rock-salt magnesium sulfide / AM05 / mean clamped-ion dielectric constant: 5.449 / zero-frequency electronic refractive index (directional average): 2.334 / optical anisotropy Δn (ne − no): 0.000 [experiment: electronic permittivity = 5.1 (rock salt), refractive index = 2.271 (B1, at 589 nm)]
Ga2GeSiO7 in Cm, monoclinic / r2SCAN+D3(BJ)-ATM / mean clamped-ion dielectric constant: 3.321 / zero-frequency electronic refractive index (directional average): 1.822
Al2O3 in R-3, -1% uniaxial strain along [0001] / r2SCAN / mean clamped-ion dielectric constant: 2.978 / zero-frequency electronic refractive index (directional average): 1.726 / optical anisotropy Δn (ne − no): -0.044 [experiment: unstrained Al2O3 (phase not stated): electronic permittivity = 3.13 (square of refractive index), refractive index = 1.77 (artificial alumina, 99.98% pure); unstrained Al2O3 (sapphire, R-3c): size of the birefringence = 0.0081 (single crystal, at 600 nm)]
elpasolite LaLiCs2I6 / PBE / mean clamped-ion dielectric constant: 3.639
rhombohedral BaTiO3 in R3m, +1.5% biaxial strain in the (0001) plane / PBE / mean clamped-ion dielectric constant: 5.354 / zero-frequency electronic refractive index (directional average): 2.314 / optical anisotropy Δn (ne − no): -0.177 [experiment: unstrained BaTiO3 (P4mm): size of the birefringence = 0.097 (single crystal, at 450 nm); unstrained BaTiO3 (phase not stated): refractive index = 2.4 (single crystal, at 589 nm, described as isotropic); unstrained BaTiO3 (tetragonal perovskite, P4mm): electronic permittivity = 5.3 (single crystal, ellipsometry)]
ZnTe in F-43m, +3% biaxial strain in the (001) plane / PBEsol (remark: doubtful) / mean clamped-ion dielectric constant: 9.306 [experiment: unstrained ZnTe (F-43m): electronic permittivity = 7.28]
α-silicon nitride in P31c, trigonal, -3.6% isotropic strain within the (0001) plane / r2SCAN / mean clamped-ion dielectric constant: 4.016 [experiment: unstrained Si3N4 (amorphous): electronic permittivity = 3.8]
zinc-blende GaN in F-43m / LDA / mean clamped-ion dielectric constant: 6.207 / zero-frequency electronic refractive index (directional average): 2.491 / optical anisotropy Δn (ne − no): 0.000 [experiment: electronic permittivity = 5.35 (zinc blende, single crystal, 300 K), refractive index = 2.5 (zincblende, at 413 nm)]